Calculated properties

1. Pb2ZrGeN4 (space group Cm), at 20 GPa: DFT-PBEsol conduction-band effective mass 0.51 m₀
2. Cd4CF4 (space group I4/mmm): DFT-r2SCAN hole effective mass mh* harmonically averaged over directions 1.751 m₀
3. ordered PbS₀.₂₅Se₀.₇₅ (space group No. 25): r2SCAN+rVV10 heat of formation -0.68 eV atom⁻¹
4. K4AsF (space group R-3m): SevenNet-0 (machine-learned potential) (remark: doubtful: it relaxed to a cell whose proportions differ from the given one's by over 8%; without LO-TO splitting) ω_max(Γ) 321 cm-1
5. ordered Li₀.₈Na₀.₂F (space group No. 139): SevenNet-l3i5 (machine-learned potential) heat of formation -2.89 eV atom⁻¹
6. TiTaSi₄ (space group No. 38): DFT-PBEsol heat of formation -0.52 eV atom⁻¹
7. Co₂PtPd₂Si₅ (space group No. 99): WC calculated band gap 0.00 eV
8. GeO, sheet, on the lattice of NiO: DFT-PBE calculated band gap 1.71 eV
9. cesium hexafluoroantimonate (space group No. 148): DFT-PBEsol lattice parameter a 7.919 angstrom, c 8.077 angstrom, volumetric mass density 4.186 g/cm^3, average distance from each atom to its closest neighbor 2.059 angstrom [experiment: a = 7.904, c = 8.261 Å (single crystal, single-crystal X-ray diffraction)]
10. AuCuPdSn (space group P3m1): DFT-PBEsol electronic density of states near the Fermi level (within about 0.2 eV) 0.445 states/eV per atom, average vF 7.393 10⁵ m/s
11. TiSe2, sheet: DFT-PBEsol calculated band gap 0.00 eV
12. ordered In₁.₅Al₀.₅O₃ (space group No. 146), +2.4% biaxial strain in the (0001) plane, other dimensions held: DFT-PBE conduction-band effective mass 0.17 m₀
13. Zn₃InAlO₆ (space group No. 160): DFT-PBEsol heat of formation -1.68 eV atom⁻¹
14. ScGe₂SbTe₅ (space group No. 156), +1.2% biaxial strain in the (0001) plane: rev-vdW-DF2 lattice parameter a 4.265 angstrom, c 16.90 angstrom, volumetric mass density 5.927 g/cm^3, average distance from each atom to its closest neighbor 2.944 angstrom, distance from germanium to the closest atom in its first coordination shell 2.922 angstrom, longest Ge bond length in the first coordination shell 3.115 angstrom
15. zinc-blende BP (space group F-43m): GLLB-SC calculated smallest direct gap 4.124 eV [experiment: BP (F-43m): smallest direct gap = 4.25 eV (film, photo- and electroreflectance)]
16. ordered Cd₀.₂Zn₀.₈S (space group No. 160): DFT-PBE atomic volume 21.0 Å³/atom